[HSE06] CsTlLi₂Sn₂S₄ (Cm) (remark: doubtful: it relaxed to a cell whose proportions differ from the given one's by over 8%): volume = 29.0 Å³ per atom
[SOGGA] Mg₃Mo₂WRh₆ (Cmmm): volume = 14.5 Å³ per atom
[optB88-vdW] HfAg₅ (P4/mmm), (001)-plane biaxial strain: -1%: volume = 18.6 Å³ per atom
[rSCAN] HfCu₂ (P6/mmm): volume = 14.9 Å³ per atom
[PET-OMAD-S (machine-learned potential)] BaMg3 (P63/mmc): volume = 31.5 Å³ per atom
[PBEsol] LaPdHgGa₂ (F222): volume = 20.4 Å³ per atom
[r2SCAN] In2Ga2PAs3 (P3m1), at 4 GPa: volume = 23.6 Å³ per atom
[WC] MgZn₇Ge₄ (P4̄3m): volume = 18.0 Å³ per atom
[PET-MAD-S 1.6 (machine-learned potential)] Na2LiAg3C6 (R32), +0.75% uniaxial strain along [11-20]: volume = 19.9 Å³ per atom
[r2SCAN] RbScZnBr6 (P312): volume = 34.7 Å³ per atom
[r2SCAN+rVV10] TaNbMn (Ima2): volume = 15.7 Å³ per atom
[PBEsol] Ba2InO3F (P4/nmm), +1% biaxial strain in the (001) plane: volume = 17.2 Å³ per atom
[HSE06] SrGeP₂O₈ (C2/m): volume = 12.3 Å³ per atom [observed: SrGeP2O8 (C2/c): volume 12.17 Å³/atom (293 K, diffraction)]
[r2SCAN] HfAs (P4/nmm) (remark: doubtful): volume = 19.7 Å³ per atom
[OFR2] V₄MoAl (P4/mmm): volume = 13.7 Å³ per atom
[PET-OMat-S (machine-learned potential)] Sc₂ZrPt₃ (Immm): volume = 19.1 Å³ per atom
[HSE06] Cr₂W (Fmmm): volume = 12.8 Å³ per atom
[r2SCAN] CaZnPb (P63mc), at 0.5 GPa: volume = 24.5 Å³ per atom
[r2SCAN+rVV10] TiIrCu₄ (F4̄3m): volume = 12.4 Å³ per atom
[rMS-RPBEl] VSb₄ (C2/c) (remark: doubtful: it relaxed to a cell whose proportions differ from the given one's by over 8%): volume = 28.7 Å³ per atom
[r2SCAN] tialite (aluminum titanate): volume = 10.1 Å³ per atom
[PBEsol] Cs2Pb2Br3Cl3 (Cm): volume = 35.1 Å³ per atom
[HSE06] Sc2GeTe (P63/mmc), +1.2% uniaxial strain along [11-20]: volume = 23.4 Å³ per atom
[AM05] Cs3KLi2P2 (Pm): volume = 33.5 Å³ per atom
[HSE03] SrAu₂GaSn (Imm2): volume = 23.4 Å³ per atom
[HSE06] Sr₂Zn₄AlInSi₂ (C2): volume = 20.8 Å³ per atom
[SCAN+rVV10] CdZnSeTe (R3m): volume = 28.1 Å³ per atom
[PET-MAD-S 1.6 (machine-learned potential)] FrLuTe₂ (P6₃/mmc): volume = 38.8 Å³ per atom
[BEEF-vdW] Ga₃BP₄ (R3m), uniaxial strain ε = +2% along [0001]: volume = 18.9 Å³ per atom
[r2SCAN] CaCu₂P₂ (I4/mmm): volume = 15.5 Å³ per atom
[HSE06] Ca₃Al₂As₄ (C2/c), (010)-plane biaxial strain: -2.4%: volume = 23.4 Å³ per atom
[PET-MAD-S 1.6 (machine-learned potential)] Ag₄Cu (Immm): volume = 16.3 Å³ per atom